Computed values

Formula	Space group	expt.	Method	Remark	Heat of formation [eV atom⁻¹]
ZrNb₄C₂N₃	R-3m, #166	-	PBEsol	doubtful: it includes the strain energy of another functional's geometry	-1.04
TiN	P6₃/mmc, #194	TiN (Fm-3m): formation enthalpy = -336.07 kJ/mol (298 K)	PET-OMAD-S (machine-learned potential)	-	-1.68
HfSi5N8	I-4	-	PET-OMat-S (machine-learned potential)	-	-1.05
CuScO₂	P4/mmm, #123	-	optB88-vdW	doubtful: it includes the strain energy of another functional's geometry	-2.10
TiMn₂ Laves phase	-	formation enthalpy = -86.75 kJ/mol, or -0.2997 eV/atom (298 K, drop calorimetry)	LDA	-	-0.34
GeIn₃SbSe₇	P3m1, #156	-	rSCAN	doubtful: it includes the strain energy of another functional's geometry	-0.48
HgMnSSe	R3m, #160	-	PBEsol	-	-0.38
BaHg2SnO5	P3m1	-	LAK	doubtful: it includes the strain energy of another functional's geometry	-0.96
NaGeI₃	P2₁/m, #11	-	PBE	-	-0.79
CrTa	Cmmm, #65	-	PBEsol	-	0.15
Cs₂CuAlCl₆	P-3m1, #164	-	PBEsol	-	-1.60
Cu₃CoNi₂P₃	Amm2, #38	-	PET-OMat-S (machine-learned potential)	-	-0.27